First-principles data

triclinic C12H24N2S2 (space group P-1) / GW (G0W0 from HSE06) / calculated bandgap energy: 4.95 eV
monoclinic NaLiV2Se3S (space group C2/m), (001) biaxial strain, ε = +1.5% / HSE06 / calculated bandgap energy: 0.70 eV
monoclinic ReMoVSe5Te (space group Cm), +1.8% shear, axes [010] and [100] / r²SCAN+D3(BJ) / calculated bandgap energy: 0.65 eV
cubic Ba2PtNiSe6 (space group Fm-3m) / HSE06 / calculated bandgap energy: 0.00 eV
orthorhombic LuFeGe2 (space group Cmcm), at the lattice parameters of YFeGe2 / r²SCAN / calculated bandgap energy: 0.00 eV
alpha-PbO (space group P4/nmm), +2% uniaxial strain along [100] / HSE06 / calculated bandgap energy: 1.89 eV [measured: PbO (P4/nmm): band gap 1.94 eV (an indirect gap, at 300 K, by optical absorption, on a single crystal)]
orthorhombic HfWB2 (space group Amm2) / v2-sregTM / calculated bandgap energy: 0.00 eV
orthorhombic NiPd4In (space group Cmmm), 3 GPa / r²SCAN+rVV10 / calculated bandgap energy: 0.00 eV
LaPdCuZn (space group R3m) / vdW-DF3-opt2 / calculated bandgap energy: 0.00 eV
trigonal SnPdTe3Se (space group P3m1), biaxially strained by +1.5% in the (0001) plane, cell otherwise fixed / OFR2 / calculated bandgap energy: 0.00 eV
rhombohedral MgAl2GeO6 (space group R3) / r²SCAN / calculated bandgap energy: 5.29 eV
triclinic Rh2AlInO8 (space group P-1) / MGGAC / calculated bandgap energy: 0.00 eV
orthorhombic Ba3SrO4 (space group Cmmm) / revM11 / calculated bandgap energy: 8.61 eV
monoclinic CaIn2SiO6 (space group Cc), 8 GPa / GGA-PBEsol / calculated bandgap energy: 2.39 eV
C18H14O2Se2 (space group P-1), +1.5% biaxial strain in the (010) plane / r²SCAN+D3(BJ) / calculated bandgap energy: 0.84 eV
Mg3In2P4 (space group C2/c), at 6 GPa / evGW0@r²SCAN / calculated bandgap energy: 1.65 eV
trigonal Ge3Si2C (space group P3m1), +1.5% shear, axes [11-20] and [0001] / r²SCAN / calculated bandgap energy: 0.00 eV
tetragonal BaVCoP2 (space group I-4m2) / HSE06 (remark: doubtful) / calculated bandgap energy: 0.00 eV
Ge9Sn (space group I-4) / r²SCAN (remark: doubtful: the gap is so narrow that the bands may be crossed or inverted) / calculated bandgap energy: 0.10 eV [measured: Ge0.9Sn0.1 (alloy, Fd-3m): smallest direct gap 0.53 eV (film, 59 nm, 82 K, photovoltage spectroscopy)]
cubic RuCu7 (space group Fm-3m) / GGA-PBEsol / calculated bandgap energy: 0.00 eV
trigonal BaSrIrZn6 (space group P3m1) / GGA-PBEsol / calculated bandgap energy: 0.00 eV
NiAs-type MgTe (space group P63/mmc), +4.5% biaxial strain in the (0001) plane, other dimensions held / GGA-PBEsol / calculated bandgap energy: 0.64 eV [measured: unstrained MgTe (F-43m): band gap 3.5 eV (quoted in the Experimental column of Table 1)]
rhombohedral MgLu2SiO6 (space group R-3) / HSE06 / calculated bandgap energy: 6.96 eV
monoclinic Mn2Pd3Ni (space group C2/m), -2.4% uniaxial deformation along [010] / GGA-PBEsol / calculated bandgap energy: 0.00 eV
tetragonal BaSrZrTaO6 (space group P4/nmm) / HISS+SOC / calculated bandgap energy: 0.00 eV
tetragonal RhNi3Cu4 (space group I4/mmm), 20 GPa / r²SCAN+rVV10 / calculated bandgap energy: 0.00 eV
cubic Sn3P4 (space group P-43m), (111) biaxial strain, ε = +0.8% / HSE06 / calculated bandgap energy: 1.53 eV
chalcopyrite CuGaTe2 (space group I-42d), +0.5% uniaxial deformation along [110] / evGW@r²SCAN / calculated bandgap energy: 1.14 eV [measured: unstrained CuGaTe2 (chalcopyrite, I-42d): band gap 1.23 eV]
monoclinic SnMoS4 (space group P2/m) / PBEsol+DMFT / calculated bandgap energy: 0.00 eV
In2F3 (space group C2/m) / DSH / calculated bandgap energy: 2.26 eV
MoZrNbN2 (space group R3m), on the lattice of HfZrNbN2 / GGA-PBEsol / calculated bandgap energy: 0.00 eV
monoclinic NbP2 (space group C2/m), (001) biaxial strain, ε = +1% / HSE03 (remark: doubtful: the cell isn't fully relaxed) / calculated bandgap energy: 0.00 eV